DFT results

r2SCAN+D4 run on pyrite-type ruthenium dioxide finished: spin magnetic moment of Ru = 0.53 μB
vdW-DF2 run on layered perovskite distrontium ruthenate finished: spin magnetic moment of Ru = 0.75 μB
r2SCAN+rVV10 run on 9R-barium ruthenate (R3̄m, #166) finished: spin magnetic moment of Ru = 0.85 μB
vdW-DF-cx run on B2 RuGa (Pm3̄m, #221) finished: spin magnetic moment of Ru = 0.00 μB
HSE06+D3 run on orthorhombic Ba₄Ru₃O₁₀ (Cmce, #64) finished: spin magnetic moment of Ru = 1.21 μB [lab value: ordered moment 1 μB (for Ru, neutron powder diffraction)]